First-principles data

Task: estimate the HSE06 result for orthorhombic SnTiTe4 in P2221.
Answer: computed energy band gap 0.00 eV

Task: estimate the HSE06 result for HfZrRu2Sb2 in P-4m2 (+2.4% uniaxial strain along [110]).
Answer: computed energy band gap 0.00 eV

Task: estimate the optB88-vdW result for monoclinic Hg4ZnMgSe4Te2 in Cm (pressure: 4 GPa).
Answer: computed energy band gap 0.00 eV

Task: estimate the HSE12s+SOC result for tetragonal AuScLaSi2 in I-4m2.
Answer: computed energy band gap 0.00 eV

Experimentally, GeP (C2/m) has a band gap of 0.9 eV.
Task: estimate the LDA result for hexagonal GeP in P-6m2.
Answer: computed energy band gap 0.00 eV

Q: What does DD-r²SCANH+SOC give for monoclinic AlIn3Sb2As2 in C2 (pressure: 1 GPa)?
A: The computed energy band gap is 0.82 eV.

Q: What does rMS-RPBEl give for rhombohedral SrBaTe2O6 in R-3?
A: The computed energy band gap is 3.83 eV.

Task: estimate the r²SCAN result for tetragonal GaHg2AgTe4 in I-42m ((001) biaxial strain, ε = -2.4%) (remark: doubtful: the gap is so narrow that the bands may be crossed or inverted).
Answer: computed energy band gap 0.11 eV

Task: estimate the r²SCAN result for orthorhombic PtTeSe in Pmn21.
Answer: computed energy band gap 0.00 eV

Task: estimate the HSE06 result for tetragonal Zn2MgS3 in I-4m2 (pressure: 3 GPa).
Answer: computed energy band gap 3.86 eV

Q: What does TASK give for KBaAs in F-43m (on the lattice of KBaP)?
A: The computed energy band gap is 2.45 eV.

Task: estimate the HSE06 result for hexagonal RuNb2N in P-6m2.
Answer: computed energy band gap 0.00 eV